Computed values

Formula  Space group  System  Method  Remark  Result  observed
stannite-type SnZnCu2Se4  -  -  DFT-PBE  -  average volume per atom 24.0 A^3/atom  volume 22.93 Å³/atom (diffraction)
VTaC2  P-6m2, No. 187  -  DFT-PBEsol  -  ΔE_f -0.35 eV per atom  -
TlGaZr2O6  Amm2  -  SevenNet-0 (machine-learned potential)  -  average volume per atom 15.0 A^3/atom  -
Ru2ScRbO6  P4/mmm, No. 123  -  DFT-PBE  -  ΔE_f -1.42 eV per atom  -
gamma-WO3  -  -  rSCAN  doubtful: it includes the strain energy of another functional's geometry  ΔE_f -2.29 eV per atom  formation enthalpy -841 kJ/mol (298 K)
CaFCl  P4/nmm, No. 129  +0.75% biaxial strain in the (001) plane  r²SCAN+D3(BJ)  -  ΔE vs. the undeformed cell 0.401 meV/atom; direction-averaged in-plane stress σ_ip (positive for tension) 0.641 GPa  -
Mo3WSeTe7  Pm, No. 6  -0.5% uniaxial strain along [100]  PBE+D3(BJ)  -  longest Se bond length in the first coordination shell 2.664 angstrom; average strain perpendicular to the loading direction 0.190 %  -
FeCoB  Ima2, No. 46  -  DFT-PBEsol  -  average DOS within approximately ±0.2 eV of the Fermi level 0.739 states/eV per atom; spin polarization near E_F -25.63 %; largest on-site spin moment 1.899 μ_B  -